Calculated properties

PBEsol predicts that B2 AlRu has a computed bandgap energy of 0.00 eV. When it is measured, the band gap is 0 eV (metallic, no gap).

PBEsol predicts that VAlO4 (P3_121, no. 152) has a computed bandgap energy of 3.51 eV.

HSE06 gives CaMgSn (P4/nmm) a computed bandgap energy of 0.15 eV.

HSE06 gives SnSr3Br4F4 (P4mm, no. 99) a computed bandgap energy of 3.86 eV.

r²SCAN+rVV10 predicts that TlGaTe2 (I4/mcm) has a computed bandgap energy of 0.67 eV. In the lab, it shows a band gap of 0.84 eV (thermal gap from electrical transport).

r²SCAN+rVV10 gives AcBa2N2Cl (P-3m1, no. 164) a computed bandgap energy of 0.72 eV.

DD-r²SCANH gives CaC4O4 (C2/m, no. 12) a computed bandgap energy of 5.41 eV.

r²SCAN gives HfWSi (P-62m) a computed bandgap energy of 0.00 eV.

GW (G0W0@r²SCAN) gives La2O2Te (I4/mmm) a computed bandgap energy of 3.35 eV.

r²SCAN gives BiPtAc (P6_3mc, no. 186) a computed bandgap energy of 0.00 eV.

HSE06 predicts that orthorhombic InLiSe2 has a computed bandgap energy of 2.66 eV. Experimentally, InLiSe2 (Pna21) has a band gap of 2.86 eV (orthorhombic, direct).

r²SCAN gives Mg5InGa (P4/mmm) a computed bandgap energy of 0.00 eV.

r²SCAN predicts that Bi2Pd3Te2 (P-3m1, no. 164) has a computed bandgap energy of 0.00 eV.

HSE06 predicts that ReTlO4 (I4_1/a, no. 88) has a computed bandgap energy of 3.75 eV.

HSE06 gives CsGaS2-mC16 (C2/c) a computed bandgap energy of 4.42 eV.

HSE06 gives Cs3GeI3Br2 (Cmcm, no. 63) a computed bandgap energy of 1.99 eV.

HSE06 gives CdCuCsS2 (I-4m2, no. 119) a computed bandgap energy of 2.40 eV.

r²SCAN+rVV10 gives NaCs2BAs2 (Immm, no. 71) a computed bandgap energy of 1.00 eV.

DD-r²SCANH gives AlNaS2 (R-3m, no. 166) a computed bandgap energy of 4.36 eV.

PBEsol predicts that elpasolite LaLiCs2Cl6 has a computed bandgap energy of 4.69 eV.

an optimally tuned hybrid with spin-orbit coupling gives IrSi3P3 (Cm, no. 8) a computed bandgap energy of 1.78 eV. Experiment gives it a smallest direct gap of 1.8 eV (powder, diffuse reflectance).

GW (G0W0@r²SCAN) gives HgZn2F6 (P-31m) (start: r²SCAN) a computed bandgap energy of 5.43 eV.

r²SCANh predicts that CdTl2As2Te5 (R3m, no. 160) has a computed bandgap energy of 0.71 eV.

HSE06 gives Rb2CaMg(BO3)2 (P-3m1) a computed bandgap energy of 5.64 eV.